{"compound": "zinc-blende GaSb", "space_group": "F-43m", "method": "r2SCAN", "remark": "without LO-TO splitting", "highest zone-center phonon frequency [cm⁻¹]": 223, "measured": "highest zone-centre phonon 226 cm⁻¹ (by Raman scattering, on a bulk sample)"}
{"compound": "CrB-type scandium monosilicide", "method": "HSE06", "remark": "without LO-TO splitting", "highest zone-center phonon frequency [cm⁻¹]": 401}
{"compound": "SrCu2Te2", "space_group": "I4/mmm", "system": "+2.4% uniaxial strain along [100]", "method": "rev-vdW-DF2", "remark": "without LO-TO splitting", "highest zone-center phonon frequency [cm⁻¹]": 137}
{"compound": "tetragonal Ag2HgGeTe4", "space_group": "I-42m", "method": "r2SCAN", "remark": "without LO-TO splitting", "highest zone-center phonon frequency [cm⁻¹]": 218}
{"compound": "rhombohedral Co2NiSn4", "space_group": "R-3m", "system": "with the lattice vectors of Co2AgSn4", "method": "PBEsol", "remark": "without LO-TO splitting", "highest zone-center phonon frequency [cm⁻¹]": 192}
{"compound": "monoclinic In4N3P", "space_group": "Cm", "method": "PET-OMAD-S (machine-learned potential)", "remark": "without LO-TO splitting", "highest zone-center phonon frequency [cm⁻¹]": 508}
{"compound": "hexagonal Au5Ag", "space_group": "P-62m", "system": "shear strain of +1.5% between the [0001] and [11-20] directions", "method": "r2SCAN", "remark": "without LO-TO splitting", "highest zone-center phonon frequency [cm⁻¹]": 144}
{"compound": "tetragonal Na2CdSnS4", "space_group": "I-4", "method": "PBEsol", "remark": "without LO-TO splitting", "highest zone-center phonon frequency [cm⁻¹]": 344}
{"compound": "wurtzite zinc(II) selenide", "space_group": "P6_3mc", "system": "ε_biax = -4.5% in the (10-10) plane", "method": "r2SCAN", "remark": "without LO-TO splitting", "highest zone-center phonon frequency [cm⁻¹]": 243, "measured": "unstrained ZnSe (zinc blende, F-43m): highest zone-centre phonon 205 cm⁻¹ (powder, 300 K, Raman scattering)"}
{"compound": "trigonal B3GaAs4", "space_group": "P3m1", "system": "with the lattice vectors of B3GaP4", "method": "r2SCAN", "remark": "without LO-TO splitting", "highest zone-center phonon frequency [cm⁻¹]": 789}
{"compound": "rock-salt titanium monocarbide", "system": "-1.5% uniaxial strain parallel to [001]", "method": "HSE03", "remark": "without LO-TO splitting", "highest zone-center phonon frequency [cm⁻¹]": 572}
{"compound": "orthorhombic Mg2CuZnO4", "space_group": "Pmm2", "method": "rVV10", "remark": "without LO-TO splitting", "highest zone-center phonon frequency [cm⁻¹]": 677}
{"compound": "cubic MgLaCu2", "space_group": "Fm-3m", "system": "+3.6% equibiaxial strain in (111), other strain components zero", "method": "HSE06", "remark": "without LO-TO splitting", "highest zone-center phonon frequency [cm⁻¹]": 203}
{"compound": "cubic TiCu2Ir", "space_group": "Fm-3m", "method": "PET-OMat-S (machine-learned potential)", "remark": "without LO-TO splitting", "highest zone-center phonon frequency [cm⁻¹]": 216}
{"compound": "trigonal Sn3WS2Se3", "space_group": "P3m1", "method": "rVV10", "remark": "without LO-TO splitting", "highest zone-center phonon frequency [cm⁻¹]": 330}
{"compound": "monoclinic Sr6S5", "space_group": "C2/m", "method": "r2SCAN", "remark": "without LO-TO splitting", "highest zone-center phonon frequency [cm⁻¹]": 233}
{"compound": "trigonal Au2PdInSb", "space_group": "P3m1", "method": "PET-OMat-S (machine-learned potential)", "remark": "without LO-TO splitting", "highest zone-center phonon frequency [cm⁻¹]": 147}
{"compound": "tetragonal Li3UO4", "space_group": "I4/mmm", "system": "+3% [100] uniaxial strain, lateral dimensions fixed", "method": "PET-OMat-S (machine-learned potential)", "remark": "without LO-TO splitting", "highest zone-center phonon frequency [cm⁻¹]": 597}
{"compound": "tetragonal MnBeZn2O4", "space_group": "I-42m", "system": "-1.6% uniaxial strain parallel to [110]", "method": "CAM-B3LYP", "remark": "without LO-TO splitting", "highest zone-center phonon frequency [cm⁻¹]": 667}
{"compound": "rhombohedral Ga5N2P2As", "space_group": "R3m", "system": "with the lattice vectors of Al5N2P2As", "method": "PBEsol", "remark": "without LO-TO splitting", "highest zone-center phonon frequency [cm⁻¹]": 619}
{"compound": "cubic IrRhCdGa", "space_group": "F-43m", "method": "PET-OMAD-S (machine-learned potential)", "remark": "without LO-TO splitting", "highest zone-center phonon frequency [cm⁻¹]": 214}
{"compound": "Cs2MnCl4Br2", "space_group": "I4/mmm", "method": "r2SCAN", "remark": "without LO-TO splitting", "highest zone-center phonon frequency [cm⁻¹]": 337}
{"compound": "monoclinic SrTa2O6 (strontium metatantalate)", "space_group": "C2/m", "system": "shear strain of +1.2% between the [100] and [010] directions", "method": "PBEsol", "remark": "without LO-TO splitting", "highest zone-center phonon frequency [cm⁻¹]": 843}
{"compound": "rhombohedral Mg2YN", "space_group": "R-3m", "method": "HSE06", "remark": "without LO-TO splitting", "highest zone-center phonon frequency [cm⁻¹]": 450}